First-principles data

rhombohedral BaTiO3 (R3m)
functional: r²SCAN
formation energy: -3.46 eV per atom
lab value: BaTiO3 (P4mm): formation enthalpy -1659.8 kJ/mol (298 K)

AlMoTi₆C₄ (#187)
functional: SOGGA
formation energy: -0.69 eV per atom

Fe3CoNi2Ge2 (Fmmm)
functional: GGA-PBEsol
formation energy: -0.17 eV per atom

Ba3Hf2TiP6 (C2/m)
functional: LDA
remark: doubtful: it includes the strain energy of another functional's geometry
formation energy: -1.10 eV per atom

Ta2WCo (Fm-3m)
functional: HSE06
formation energy: -0.15 eV per atom

PbSbO2F (P21/m)
functional: SevenNet-0 (machine-learned potential)
formation energy: -1.63 eV per atom

PtKRbF₆ (#149)
functional: SOGGA
formation energy: -2.10 eV per atom

InGa4As5 (R3m)
functional: vdW-DF-cx
remark: doubtful: it includes the strain energy of another functional's geometry
formation energy: -0.25 eV per atom

Cd3PbSn2Se4Te2 (C2)
functional: HSE06
formation energy: -0.46 eV per atom

Zn₃Hg₂MgS₆ (#8)
functional: PBEsol+D3(BJ)
remark: doubtful: it includes the strain energy of another functional's geometry
formation energy: -0.73 eV per atom

MAX-phase GaMo₂C
functional: HSE06
remark: doubtful: it includes the strain energy of another functional's geometry
formation energy: -0.14 eV per atom

Al4PAs3 (I-42m)
functional: PET-OMAD-S (machine-learned potential)
formation energy: -0.46 eV per atom

L10 RhV
functional: r²SCAN
formation energy: -0.40 eV per atom

WPtAl (P4/nmm)
functional: SCAN+rVV10
remark: doubtful: it includes the strain energy of another functional's geometry
formation energy: -0.43 eV per atom

niobium diboride (#166)
functional: r²SCAN
formation energy: -0.28 eV per atom
lab value: NbB2 (P6/mmm): formation enthalpy -219 kJ/mol (298 K, calorimetry)

GaIn₄NAs₄ (#82)
functional: LAK
remark: doubtful: it includes the strain energy of another functional's geometry
formation energy: -0.34 eV per atom

Pd₄Si (#65)
functional: PET-MAD-S 1.6 (machine-learned potential)
formation energy: -0.46 eV per atom

Pd3GeSi2 (P4/mmm)
functional: HSE06
remark: doubtful: it includes the strain energy of another functional's geometry
formation energy: -0.37 eV per atom

Sn4Se3Te (Pmmm)
functional: GGA-PBEsol
formation energy: -0.39 eV per atom

CaLi₂Se₂ (#164)
functional: r²SCAN
formation energy: -1.80 eV per atom

K₃CsH₄S₄ (#160)
functional: GGA-PBEsol
formation energy: -0.78 eV per atom

GaB₃AsBi₃ (#8)
functional: HSE06
formation energy: 0.51 eV per atom

ZnSiSe₃ (#148)
functional: LDA
remark: doubtful: it relaxed to a cell whose proportions differ from the given one's by over 8%
formation energy: -0.39 eV per atom

Al₃GaN₃P (#38)
functional: LDA
formation energy: -1.04 eV per atom